Calculations on In3GaAs2SbP (C2) with hybrid DFT (HSE06) yield a calculated electronic band gap of 0.6 eV.
With DFT-PBEsol, we obtain for Sn2HgS3 (I4/mmm) a DOS within ~0.2 eV of EF of 0.288 states/eV per atom.
With DFT (r2SCAN), we obtain for a neutral O vacancy (V_O) (5-fold site) in Ba6HfO8 (Fm-3m) (30-atom cell, chemical potentials of the pure elements) an E_f of 6.1 eV.
Calculations on a film with its surfaces parallel to the (010) planes of PtPd4Bi (approximately 8 Å thick, indexed in the ordered unit cell, with Zn on the outermost Pd sites) with DFT-PBEsol yield a mean NN distance of 2.641 Å, a vertical distance between the top and bottom atoms of 7.110 Å and a distance from a substituted site to the nearest host atom in the film of 2.574 Å.
Calculations on the (010) surface of YbH2O2Cl (P21/m) (5.3 Å film) with DFT (r2SCAN) (remark: 4f levels left out) yield an IP of 7.5 eV.
With DFT-PBEsol, we obtain for a Sb dopant on a Se site (Sb_Se) (site 1 of 6) in a sheet of WMo4S4Se6 (substitution level 1/12) (remark: doubtful) a WF of 5.5 eV.
Calculations on a Zn dopant on a Ga site (Zn_Ga) in Ca2GaAl2 (C2/m) (substitution level 1/6) with rMS-RPBEl yield a DOS within ~0.4 eV of EF of 0.452 states/eV per atom.
With hybrid DFT (HSE06), we obtain for As substituting for Se (site 2 of 2) in Tl2Se3 (P-1) (1 in 18) a calculated max. energy gap near EF of 0.398 eV, a calculated HOMO-LUMO gap of 0.398 eV, a net spin magnetization integrated over the cell of 0.999 Bohr magnetons and a maximum atom-resolved spin moment of 0.264 Bohr magnetons.
Calculations on the RbGaPH (11-20) surface (P3m1) (7.9 Å thin film) with DFT (r2SCAN) yield a surface energy γ of 0.4 J m-2.
With revM06, we obtain for a neutral P vacancy (V_P) (site 2 of 2) in Al7P4As3 (P1) (28-atom simulation cell) a calculated HOMO-LUMO gap of 1.554 eV, a net spin magnetization integrated over the cell of 1 Bohr magnetons and a maximum atom-resolved spin moment of 0.068 Bohr magnetons.
Calculations on Pd5SnGe (P4/mmm) with optPBE-vdW yield a DOS within ~0.4 eV of EF of 0.220 states/eV per atom.
With hybrid DFT (HSE06), we obtain for In5AlP5As (Cm) a calculated max. energy gap near EF of 1.504 eV and a calculated HOMO-LUMO gap of 1.504 eV.
Calculations on Na6Ca3Ge3Se2Br16 (P1) (two dopants in close proximity) with DFT (LDA) (remark: doubtful: it includes the strain energy of another functional's geometry) yield an E(pair) − E(isolated defects) of -0.890 eV.
With hybrid DFT (HSE06), we obtain for the Hf5Ru4Co (1 0 1) surface (P4/mmm) (9.4 Å thin film) (remark: doubtful: it includes the strain energy of another functional's geometry) a surface energy γ of 2.8 J m-2.
With DFT (r2SCAN), we obtain for the (110) surface of Ti5Mo3 (P4/mmm) (9.0 Å film) a DOS within ~0.2 eV of EF of 1.337 states/eV per atom.
Calculations on MgTaNi2 (P4/mmm) with DFT (r2SCAN) yield a formation energy per atom of -0.2 eV atom⁻¹.
Calculations on the Cs2CaClI3 (0 1 0) surface (Immm) (12.1 Å thin film) with vdW-DF-C09 (remark: doubtful: it includes the strain energy of another functional's geometry) yield a surface energy γ of 0.2 J m-2.
Calculations on a Ta dopant on a W site (Ta_W) in Mg3WN4 (Pmn2_1) (substitution level 1/4) with DD-r2SCANH yield a net spin magnetization integrated over the cell of 1 Bohr magnetons.
Calculations on SrCa4S5 (C2/m) with DFT-PBEsol yield a calculated max. energy gap near EF of 2.179 eV and a calculated HOMO-LUMO gap of 2.179 eV.
With hybrid DFT (HSE06), we obtain for BaMgAu (P31m) a DOS within ~0.4 eV of EF of 0.593 states/eV per atom.
Calculations on the Na3Ca2BiO6 (0 0 1) surface (Fddd) (10.0 Å thin film) with OFR2 yield an EA of 2.2 eV.
With DFT (r2SCAN), we obtain for TiNb4C4 (I4/m) an a of 7.018 Å and a unit-cell edge length c of 4.483 Å.
With hybrid DFT (HSE06), we obtain for a neutral Cl vacancy (V_Cl) (site 1 of 2) in Na3LuCl6 (R3) (30-atom cell, chemical potentials of the pure elements) (remark: doubtful: it includes the strain energy of another functional's geometry) an E_f of 4.7 eV.
Calculations on AgIn5Se8 (P-42m) with DFT (r2SCAN) yield a mean atomic volume of 29 Å³ per atom. In the lab, it shows a volume of 27.86 Å³/atom (diffraction).